{"formula": "SiC (silicon carbide)", "sg": "P3m1, trigonal", "xc": "rSCAN", "density of states within about 0.2 eV of the Fermi level [states/eV per atom]": 0.300}
{"formula": "MgInTe2I", "sg": "P2/m, monoclinic", "case": "at the lattice parameters of MgInSe2I", "xc": "DFT-PBEsol", "density of states within about 0.2 eV of the Fermi level [states/eV per atom]": 0.224}
{"formula": "LiMgIn2", "sg": "F-43m, cubic", "xc": "PBEsol+SOC", "density of states within about 0.2 eV of the Fermi level [states/eV per atom]": 0.489, "mean Fermi velocity [10⁵ m/s]": 9.213}
{"formula": "Fe3MnPtNi", "sg": "P4mm, tetragonal", "case": "(001) plane strained biaxially by -2.25%", "xc": "LDA (VWN)", "remark": "doubtful", "density of states within about 0.2 eV of the Fermi level [states/eV per atom]": 0.992, "spin polarisation near the Fermi level [%]": 0.42, "largest spin moment on one atom [μB]": 2.496}
{"formula": "Pd2RuNiGe2", "sg": "P-6m2, hexagonal", "xc": "RPBE", "density of states within about 0.2 eV of the Fermi level [states/eV per atom]": 0.553}
{"formula": "AuCd-type MoPt", "xc": "DFT-PBEsol", "density of states within about 0.2 eV of the Fermi level [states/eV per atom]": 0.711, "mean Fermi velocity [10⁵ m/s]": 3.778, "Drude plasma energy (mean over directions) [eV]": 5.103, "resistivity times mean free path, ρλ (mean over directions) [10⁻¹⁶ Ω m²]": 9.113}
{"formula": "LiTi3O4", "sg": "Cmmm, orthorhombic", "case": "pressure: 20 GPa", "xc": "AM05", "density of states within about 0.2 eV of the Fermi level [states/eV per atom]": 0.389}
{"formula": "ZrVSi2", "sg": "Pmmm", "xc": "DFT-PBE", "density of states within about 0.2 eV of the Fermi level [states/eV per atom]": 0.758, "mean Fermi velocity [10⁵ m/s]": 3.624}
{"formula": "Zr2Se3Te", "sg": "Cm, monoclinic", "xc": "DFT (LDA)", "density of states within about 0.2 eV of the Fermi level [states/eV per atom]": 0.150}
{"formula": "TiPtSe4", "sg": "P2/m, monoclinic", "case": "at the lattice parameters of HfPtSe4", "xc": "rev-vdW-DF2", "density of states within about 0.2 eV of the Fermi level [states/eV per atom]": 0.306}
{"formula": "CaAg4Cd2Sn", "sg": "R-3m", "xc": "DFT-PBE", "density of states within about 0.2 eV of the Fermi level [states/eV per atom]": 0.371}
{"formula": "CuSnO2", "sg": "P4mm, tetragonal", "xc": "PBE+D3(BJ)", "density of states within about 0.2 eV of the Fermi level [states/eV per atom]": 0.434, "mean Fermi velocity [10⁵ m/s]": 3.304}
{"formula": "Zr2Ag", "sg": "I4/mmm, tetragonal", "case": "uniaxial strain ε = -1% along [100]", "xc": "DFT-PBE", "density of states within about 0.2 eV of the Fermi level [states/eV per atom]": 0.661, "mean Fermi velocity [10⁵ m/s]": 4.007, "energy relative to the unstrained cell [meV/atom]": 0.692, "uniaxial stress, positive in tension [GPa]": -0.847}
{"formula": "HfV3N4", "sg": "Pm-3m, cubic", "xc": "r2SCAN+SOC", "density of states within about 0.2 eV of the Fermi level [states/eV per atom]": 0.793}
{"formula": "Ba2TiTaO6", "sg": "P4/mmm, tetragonal", "case": "(100) plane strained biaxially by +2%", "xc": "DFT (LDA)", "density of states within about 0.2 eV of the Fermi level [states/eV per atom]": 0.249}
{"formula": "HfC2", "sg": "P6/mmm, hexagonal", "case": "at the lattice parameters of HfB2", "xc": "rSCAN", "density of states within about 0.2 eV of the Fermi level [states/eV per atom]": 0.284, "mean Fermi velocity [10⁵ m/s]": 8.526}
{"formula": "Ge2C3", "sg": "R3m, rhombohedral", "case": "(0001) plane strained biaxially by -2.25%", "xc": "rev-vdW-DF2", "density of states within about 0.2 eV of the Fermi level [states/eV per atom]": 0.119, "energy relative to the unstrained cell [meV/atom]": 14.71, "mean in-plane stress, positive in tension [GPa]": -9.548}
{"formula": "Te", "sg": "C2/m", "xc": "DFT (LDA)", "remark": "doubtful: the k-mesh, or the interpolation on it, may be too coarse", "density of states within about 0.2 eV of the Fermi level [states/eV per atom]": 0.362}
{"formula": "HfCrC", "sg": "P3m1, trigonal", "case": "at the lattice parameters of HfMoC", "xc": "DFT (LDA)", "density of states within about 0.2 eV of the Fermi level [states/eV per atom]": 1.031, "mean Fermi velocity [10⁵ m/s]": 1.692, "spin polarisation near the Fermi level [%]": -24.92, "largest spin moment on one atom [μB]": 0.636}
{"formula": "IrCo2Si6", "sg": "P-3m1, trigonal", "xc": "DFT-PBEsol", "density of states within about 0.2 eV of the Fermi level [states/eV per atom]": 0.330}
{"formula": "Ga2SSe2", "sg": "P3m1", "case": "at 3 GPa", "xc": "DFT (LDA)", "density of states within about 0.2 eV of the Fermi level [states/eV per atom]": 0.302}
{"formula": "MoVS4", "sg": "P-6m2, hexagonal", "xc": "DFT (r2SCAN)", "density of states within about 0.2 eV of the Fermi level [states/eV per atom]": 0.130, "spin polarisation near the Fermi level [%]": -53.62, "largest spin moment on one atom [μB]": 0.979}
{"formula": "CoCuAl3", "sg": "I4mm", "case": "-2% biaxial strain in the (001) plane", "xc": "DFT-PBE", "density of states within about 0.2 eV of the Fermi level [states/eV per atom]": 0.482, "mean in-plane stress, positive in tension [GPa]": -1.634}
{"formula": "ZrTiCo2Si4", "sg": "Pm, monoclinic", "case": "(100) plane strained biaxially by +3%", "xc": "DFT-PBEsol", "density of states within about 0.2 eV of the Fermi level [states/eV per atom]": 0.544, "energy relative to the unstrained cell [meV/atom]": 22.48, "mean in-plane stress, positive in tension [GPa]": 8.612}
{"formula": "Sn2C3Si3", "sg": "Cm, monoclinic", "case": "uniaxial strain ε = +0.75% along [001]", "xc": "DFT (r2SCAN)", "density of states within about 0.2 eV of the Fermi level [states/eV per atom]": 0.112, "energy relative to the unstrained cell [meV/atom]": 0.588, "uniaxial stress, positive in tension [GPa]": 1.695}
{"formula": "GeBiSbS4", "sg": "R3m, rhombohedral", "case": "at the lattice parameters of GeBiSbSe4", "xc": "r2SCAN+rVV10", "remark": "doubtful", "density of states within about 0.2 eV of the Fermi level [states/eV per atom]": 0.071}
{"formula": "Y2ZrNb", "sg": "Pmm2, orthorhombic", "xc": "DFT-PBE", "density of states within about 0.2 eV of the Fermi level [states/eV per atom]": 1.181, "mean Fermi velocity [10⁵ m/s]": 2.546}
{"formula": "HfTaGe2Si2", "sg": "C2, monoclinic", "xc": "DFT-PBEsol", "density of states within about 0.2 eV of the Fermi level [states/eV per atom]": 0.259}
{"formula": "CuW", "sg": "P4/mmm, tetragonal", "xc": "DFT-PBEsol", "density of states within about 0.2 eV of the Fermi level [states/eV per atom]": 0.787, "mean Fermi velocity [10⁵ m/s]": 5.015}
{"formula": "LaPt5", "sg": "P6/mmm, hexagonal", "xc": "LDA (VWN)", "density of states within about 0.2 eV of the Fermi level [states/eV per atom]": 0.714}
{"formula": "L10-ordered iron platinum", "case": "pressure: 10 GPa", "xc": "DFT-PBEsol", "density of states within about 0.2 eV of the Fermi level [states/eV per atom]": 0.614, "mean Fermi velocity [10⁵ m/s]": 5.220, "spin polarisation near the Fermi level [%]": -31.33, "largest spin moment on one atom [μB]": 2.833, "measured": "FePt (P4/mmm): ordered moment 2.8 μB (for Fe, by neutron diffraction, on a bulk sample)"}
{"formula": "InGa2P2Sb", "sg": "Imm2, orthorhombic", "xc": "DFT-PBE", "remark": "doubtful", "density of states within about 0.2 eV of the Fermi level [states/eV per atom]": 0.019}